First-principles data

Q: What does DFT-r2SCAN give for beryllium oxide (BeO) [P6$_{3}$/m] (external pressure of 3 GPa)?
A: The lattice constant a is 6.359 Å, the lattice constant c is 2.736 Å, the density is 2.600 g/cm³, the mean distance to the nearest neighbour is 1.568 Å, the shortest distance from O to its first shell of neighbours is 1.568 Å and the longest distance from O to its first shell of neighbours is 1.731 Å.
Experiment gives BeO (wurtzite, P63mc) at ambient pressure a density of 3.03 g/cm³.

Task: estimate the DFT-r2SCAN result for scandium titanium nitride (Sc$_{4}$TiN$_{4}$) [I4/m].
Answer: lattice constant a 7.016 Å, lattice constant c 4.500 Å, density 4.254 g/cm³ and mean distance to the nearest neighbour 2.129 Å

Task: estimate the DFT-HSE06 result for barium lutetium oxide (Ba$_{3}$Lu$_{4}$O$_{9}$) [R32].
Answer: lattice constant a 6.007 Å, lattice constant c 24.97 Å, density 8.018 g/cm³ and mean distance to the nearest neighbour 2.275 Å

Q: What does DFT-r2SCAN give for calcium vanadium oxide (Ca$_{2}$V$_{2}$O$_{7}$) [P$\bar{1}$] (biaxial ε$_{∥}$ = +1%, (001) plane)?
A: The lattice constant a is 6.728 Å, the lattice constant b is 7.012 Å, the lattice constant c is 7.011 Å, the density is 3.334 g/cm³, the mean distance to the nearest neighbour is 1.825 Å and the shortest distance from O to its first shell of neighbours is 1.657 Å.
When Ca2V2O7 (P-1) is measured, a = 6.668, b = 6.923, c = 7.018 Å (powder XRD, on the paper's own axes).

Q: What does DFT-HSE06 give for CsScS2 [P63/mmc] (-1.5% uniaxial strain along [1-100])?
A: The lattice constant a is 3.839 Å, the lattice constant c is 15.88 Å, the density is 3.927 g/cm³, the mean distance to the nearest neighbour is 2.808 Å, the shortest distance from S to its first shell of neighbours is 2.607 Å and the longest distance from S to its first shell of neighbours is 2.629 Å.

Task: estimate the DFT-r2SCAN result for beryllium cadmium oxide (BeCdO$_{2}$) [I$\bar{4}$2d] (external pressure of 1.5 GPa).
Answer: lattice constant a 4.662 Å, lattice constant c 7.611 Å, density 6.161 g/cm³, mean distance to the nearest neighbour 1.799 Å, shortest distance from Be to its first shell of neighbours 1.657 Å and longest distance from Be to its first shell of neighbours 1.657 Å

Q: What does DFT-r2SCAN give for δ′-NbN [P63/mmc] (+1% biaxial strain in the (11-20) plane)?
A: The lattice constant a is 2.988 Å, the lattice constant c is 5.636 Å, the density is 8.218 g/cm³, the mean distance to the nearest neighbour is 2.218 Å, the shortest distance from N to its first shell of neighbours is 2.218 Å and the longest distance from N to its first shell of neighbours is 2.229 Å.
In the lab, unstrained NbN (phase not stated) shows a density of 8.26 g/cm³ (pycnometry). In the lab, unstrained NbN (δ', anti-NiAs type, P63/mmc) shows a = 2.968, c = 5.549 Å (298 K).

Task: estimate the DFT-r2SCAN result for lithium zinc aluminum oxide (LiZn$_{2}$AlO$_{4}$) [I$\bar{4}$2m].
Answer: lattice constant a 4.484 Å, lattice constant c 8.698 Å, density 4.342 g/cm³ and mean distance to the nearest neighbour 1.849 Å

Q: What does DFT-HSE06 give for BeCu$_{2}$SnSeS$_{3}$ [P1] (external pressure of 5 GPa)?
A: The lattice constant a is 5.286 Å, the lattice constant b is 5.318 Å, the lattice constant c is 6.376 Å, the density is 4.899 g/cm³, the mean distance to the nearest neighbour is 2.179 Å and the shortest distance from S to its first shell of neighbours is 2.071 Å.

Task: estimate the DFT-r2SCAN result for SnGe3Si6 [I-4m2] (-2% uniaxial strain along [110]).
Answer: lattice constant a 3.941 Å, lattice constant c 28.28 Å, density 3.821 g/cm³, mean distance to the nearest neighbour 2.404 Å, shortest distance from Sn to its first shell of neighbours 2.545 Å and longest distance from Sn to its first shell of neighbours 2.545 Å

Task: estimate the DFT-r2SCAN result for KLiZnTe2 [I-4m2].
Answer: lattice constant a 4.384 Å, lattice constant c 14.93 Å, density 4.242 g/cm³, mean distance to the nearest neighbour 2.928 Å and mean distance from Li to its 4 nearest neighbours 2.720 Å

Q: What does r2SCAN+D3(BJ) give for F [R-3m] (at 4.5 GPa) (remark: doubtful)?
A: The lattice constant a is 2.781 Å, the lattice constant c is 10.00 Å, the density is 2.824 g/cm³, the mean distance to the nearest neighbour is 1.398 Å, the shortest distance from F to its first shell of neighbours is 1.398 Å and the longest distance from F to its first shell of neighbours is 1.398 Å.
When F2 (solid) at ambient pressure is measured, the density is 1.9 g/cm³.

Q: What does DFT-r2SCAN give for wurtzite-stannite MgCu$_{2}$SiSe$_{4}$ (-1.2% uniaxial deformation along [010])?
A: The lattice constant a is 7.997 Å, the lattice constant b is 6.700 Å, the lattice constant c is 6.528 Å, the density is 4.703 g/cm³, the mean distance to the nearest neighbour is 2.354 Å and the shortest distance from Mg to its first shell of neighbours is 2.553 Å.
In experiments on MgCu2SiSe4 (Pmn21), a = 7.953, b = 6.797, c = 6.507 Å (single crystal, 293 K, single-crystal X-ray diffraction, on the paper's own axes). In experiments on unstrained MgCu2SiSe4 (orthorhombic, Pmn21), the density is 4.676 g/cm³ (single crystal, calculated from X-ray cell).

Task: estimate the DFT-HSE06 result for 15R-SiC [R3m] (-0.8% biaxial strain in the (11-20) plane).
Answer: lattice constant a 3.057 Å, lattice constant c 37.40 Å, density 3.282 g/cm³, mean distance to the nearest neighbour 1.871 Å, shortest distance from Si to its first shell of neighbours 1.869 Å and longest distance from Si to its first shell of neighbours 1.878 Å
In the lab, unstrained SiC (15R, R3m) shows a = 3.08, c = 37.801 Å and a density of 3.21 g/cm³.

Q: What does HSE06+D3 give for montroydite (HgO) [Pnma] (remark: doubtful: two programs disagree under rVV10)?
A: The lattice constant a is 6.648 Å, the mean distance to the nearest neighbour is 2.029 Å, the shortest distance from Hg to its first shell of neighbours is 2.029 Å and the longest distance from Hg to its first shell of neighbours is 2.032 Å.
In experiments on it, a = 6.613, b = 5.521, c = 3.522 Å (diffraction, on the paper's own axes).

Task: estimate the DFT-r2SCAN result for scandium arsenide (Sc$_{2}$As) [P4/nmm].
Answer: lattice constant a 3.988 Å, lattice constant c 7.473 Å, density 4.607 g/cm³ and mean distance to the nearest neighbour 2.777 Å

Task: estimate the DFT-r2SCAN result for V4Mo [R-3m] (at 4 GPa).
Answer: lattice constant a 4.228 Å, lattice constant c 13.02 Å, density 7.408 g/cm³, mean distance to the nearest neighbour 2.564 Å, shortest distance from V to its first shell of neighbours 2.549 Å and longest distance from V to its first shell of neighbours 3.027 Å

Q: What does DFT-r2SCAN give for barium lanthanum telluride (BaLaTe$_{2}$) [C2/m]?
A: The lattice constant a is 8.184 Å, the lattice constant b is 4.728 Å, the lattice constant c is 8.386 Å, the density is 5.753 g/cm³, the mean distance to the nearest neighbour is 3.329 Å and the mean distance from Te to its 6 nearest neighbours is 3.375 Å.

Task: estimate the DFT-r2SCAN result for NaSbO$_{2}$ [C2/c].
Answer: lattice constant a 7.513 Å, lattice constant b 7.590 Å, lattice constant c 5.548 Å, density 4.750 g/cm³, mean distance to the nearest neighbour 2.055 Å and β of the conventional cell 128.6 °

Task: estimate the DFT-r2SCAN result for cesium sodium molybdenum chloride (CsNaMoCl$_{6}$) [P312] (biaxial ε$_{∥}$ = +2.4%, (0001) plane).
Answer: lattice constant a 6.994 Å, lattice constant c 7.418 Å, density 2.455 g/cm³, mean distance to the nearest neighbour 2.567 Å, shortest distance from Na to its first shell of neighbours 2.839 Å and longest distance from Na to its first shell of neighbours 2.839 Å

Task: estimate the DFT-r2SCAN result for ordered Mg$_{0.25}$Hg$_{0.5}$Zn$_{0.25}$Se [R3m] (+1.6% uniaxial deformation along [0001]).
Answer: lattice constant a 4.215 Å, lattice constant c 42.25 Å, density 6.182 g/cm³, mean distance to the nearest neighbour 2.565 Å, shortest distance from Mg to its first shell of neighbours 2.575 Å and longest distance from Mg to its first shell of neighbours 2.590 Å

Task: estimate the DFT-r2SCAN result for NbCrCo intermetallic [Imma] (external pressure of 6 GPa).
Answer: lattice constant a 4.630 Å, lattice constant b 4.878 Å, lattice constant c 6.763 Å, density 8.863 g/cm³, mean distance to the nearest neighbour 2.481 Å and shortest distance from Cr to its first shell of neighbours 2.315 Å

Q: What does DFT-r2SCAN give for Cu2GeSTe2 [Imm2] (+1.5% uniaxial strain along [001])?
A: The lattice constant a is 4.152 Å, the lattice constant b is 12.21 Å, the lattice constant c is 5.651 Å, the density is 5.648 g/cm³, the mean distance to the nearest neighbour is 2.389 Å and the shortest distance from Cu to its first shell of neighbours is 2.266 Å.

Task: estimate the DFT-r2SCAN result for ordered In$_{0.8}$Al$_{0.2}$As$_{0.8}$Sb$_{0.2}$ [R3m].
Answer: lattice constant a 4.332 Å, lattice constant c 52.89 Å, density 5.261 g/cm³ and mean distance to the nearest neighbour 2.608 Å